Q: What does r²SCAN give for Ba₄Rh₅Sc (Cmmm) (remark: the magnetic order is undecided)?
A: The max. atomic moment is 0.26 μ_B, the spontaneous magnetization is 0.02 T, the magnitude of the spin polarisation P at the Fermi energy is 10 % and the energy of the lowest non-ferromagnetic order relative to the ferromagnetic state is 0.0 meV per magnetic atom.

Task: estimate the r²SCAN result for SrPtSb-type AsBaPt.
Answer: magnetization M 0.00 μB/atom

Q: What does r²SCAN give for As₄Cs₅O₁₆ScTh (P3m1)?
A: The formation energy is -2.20 eV/atom.

Task: estimate the DFT code (PBEsol) result for HfO2: the (−111) surface of monoclinic HfO2 with 4 H added and 1 O removed, structure ac1a73.
Answer: E_rel (start = 0) -0.65 eV

Q: What does r2SCAN+rVV10 give for L12 Au₃Pt (Pm3̄m)?
A: The formation energy is 0.03 eV/atom.

Task: estimate the HSE result for H₃LiMg (R3c).
Answer: computed direct band gap 5.45 eV

Q: What does r2SCAN+rVV10 give for the (112) surface of AuInSr (Pnma)?
A: The work function Φ is 3.40 eV.

Q: What does r2SCAN+rVV10 give for HfS₄Zn₂ (P3̄m1)?
A: The formation energy is -1.21 eV/atom.

Task: estimate the r²SCAN result for F₈SbTl (P1̄) (remark: or more).
Answer: maximum eigenvalue of the hole effective-mass tensor 50 m_e

Q: What does r²SCAN give for the (112) surface of MgSiY (I4/mmm)?
A: The specific surface energy is 1.13 J/m².

Q: What does r2SCAN+rVV10 give for BaUO4 (P-1)?
A: The magnetization M is 0.00 μB/atom.

Task: estimate the r2SCAN+rVV10 result for BiISi (P3m1).
Answer: formation energy 0.03 eV/atom

Task: estimate the HSE06 with PBE spin-orbit shift and PBE potential alignment result for the AlInAs₂-on-GaInAs₂ stack (GaInAs₂ strain +0.5%, cation-first sequence) (remark: positive if it keeps its carrier in the second material).
Answer: valence-band discontinuity ΔEV 0.215 eV and conduction band offset (CBO) 0.596 eV

As measured, CdCl2 (R-3m) has a band gap of 6.4 eV (single crystal, near-normal-incidence reflectance).
Task: estimate the DD-RSH-CAM with spin-orbit coupling result for CdCl2 (R-3m).
Answer: computed Eg 6.58 eV

Task: estimate the r²SCAN result for F₅PtRh (P2/c).
Answer: area-weighted mean surface energy from the Wulff construction 0.77 J/m²

Q: What does r²SCAN give for the (001) surface of Li₂O₁₀Sr₂Ta₃ (I4/mmm)?
A: The work function Φ is 1.81 eV.

Task: estimate the VASP (PBE, full mesh) result for the O–Ge defect in Si (thickness 1.9 µm, doping 2e14 cm⁻³).
Answer: first level above the valence band edge 0.884 eV, depth of the last level below the conduction band edge 0.270 eV and log10(J_dark) -19.0 A/cm²

Q: What does HSE06 with charge correction, and PBE+U band edges corrected to HSE06 give for the As impurity in Al₂Ga₃₄N₃₆?
A: The defect level position above Ev is 0.6365 eV and the luminescence photon energy is 2.45 eV.

Task: estimate the r²SCAN result for the (210) surface of Pd₃Sr (Pm3̄m).
Answer: specific surface energy 0.79 J/m²

Task: estimate the r²SCAN result for strontium tetrafluoroberyllate (P2₁/c).
Answer: magnetization M 0.00 μB/atom

Task: estimate the r2SCAN+rVV10 result for the (0001) surface of CaTeO3 (R-3).
Answer: semi-local DFT ionization potential (IP) 5.23 eV and semi-local DFT electron affinity (EA) 1.49 eV

Q: What does HSE give for Cl₂O₈Pb₃V₂ (P2/c)?
A: The computed Eg is 1.89 eV.

Q: What does r2SCAN+rVV10 give for the (101̄1) surface of AuBaBi (P6̄m2)?
A: The specific surface energy is 0.67 J/m².

Q: What does r²SCAN give for the (110) surface of InOF (Fddd)?
A: The specific surface energy is 0.89 J/m².

Task: estimate the GGA-PBEsol result for the Si-terminated (111) surface of −3%-strained 3C-SiC with As, CCH and H each occupying one third of the sites.
Answer: grafting energy E_graft 0.369 eV per site

Q: What does r²SCAN give for F₇HgTa (Cmcm)?
A: The magnetization M is 0.00 μB/atom.

Q: What does r²SCAN give for phosphoryl nitride (P222₁)?
A: The volume is 12.6 A^3/atom.

Q: What does HSE06, with the vacuum from r2SCAN+rVV10 give for the (001) surface of BrClHg (Pmmn)?
A: The ionization potential from the HSE06 hybrid functional is 7.66 eV and the depth of the HSE06 conduction band edge below the vacuum level at the most stable surface is 5.12 eV.

Q: What does RPBE give for Pt/Pd(111) at +1% strain?
A: The centre of gravity of the d band is -1.98 eV and the min. ΔEex with the 2nd layer is -0.05 eV.

Task: estimate the r2SCAN+rVV10 result for Th2COSe (P63mc).
Answer: volume 20.7 A^3/atom

Task: estimate the DFT code (r2SCAN) result for GaP, doped with 10^17.35 cm⁻³ Mg, grown at 1000 °C with anion share 0.94.
Answer: decimal logarithm of the hole number density per cubic centimetre 17.31, acceptor ionization energy 0.0392 eV and supersaturation in energy terms -0.405 eV

Q: What does HSE06+D3 give for FrO₃Sb (R3̄)?
A: The computed direct band gap is 4.53 eV and the theoretical density is 6.34 g/cm^3.